Computed values

Within MS0, KIrS2 (R3m) is found to have a direction-averaged hole mass m_h (harmonic mean) of 0.997 m_0. monoclinic InSbF6 (C2/m, #12) was studied in DFT-r2SCAN, where its enthalpy of formation equals -2.54 eV atom⁻¹. Within MACE-MPA-0 (machine-learned potential), Cd4Zn3S6Se (R3m) (at 4 GPa) is found to have a frequency of the lowest Γ-point optical mode (negative values denote imaginary frequencies) of 19.55 1/cm. Within DD-r²SCANH, 2H-SnS2 (P-3m1, #164) (biaxially strained by -4.5% in the (0001) plane, cell otherwise fixed) is found to have a computed minimum direct band gap of 3.019 eV. Experimentally, unstrained SnS2 (P-3m1) has a smallest direct gap of 2.88 eV (optical measurement). Within DFT-PBEsol, orthorhombic BaPdBi2 (Cmcm, #63) is found to have a frequency of the lowest Γ-point optical mode (negative values denote imaginary frequencies) of 21.11 1/cm. trigonal CaMg2Sb2 (P-3m1, #164) ((0001) in-plane biaxial strain of +3%) was studied in DFT (LDA), where its volume per atom equals 27.7 Å³/atom. In experiments on unstrained CaMg2Sb2 (P-3m1), the volume is 28.51 Å³/atom (diffraction). SrSc2TiO6 (P-3m1) (on the lattice of SrSc2HfO6) was studied in DFT-r2SCAN, where its average distance from each atom to its closest neighbor equals 2.091 angstrom and its mean bond length between the Ti site and its 8 nearest neighbours equals 2.169 angstrom. orthorhombic ScOF (Pnma, #62) was studied in DFT-PBEsol (remark: without LO-TO splitting), where its ω_max(Γ) equals 638 1/cm. Within PBEsol+U, BaZnOSe (P63mc) (on the lattice of BaZnOS) is found to have a mean electronic dielectric constant ε_∞ of 5.463, a long-wavelength refractive index n_∞ averaged over polarisation directions of 2.337 and a birefringence Δn (n_e − n_o) of -0.264. rhombohedral Ga2Al5As5P2 (R3m, #160) was studied in PET-OMat-S (machine-learned potential), where its volume per atom equals 22.8 Å³/atom. Within DFT (LDA), rhombohedral SrMgS2O8 (R-3, #148) (biaxially strained by +3% in the (0001) plane, cell otherwise fixed) is found to have a computed minimum direct band gap of 5.650 eV. Within mBEEF, monoclinic MgHg3RhNi (C2/m, #12) is found to have a density of electronic states g(E) within roughly 0.2 eV on either side of the Fermi level of 0.424 states/eV per atom.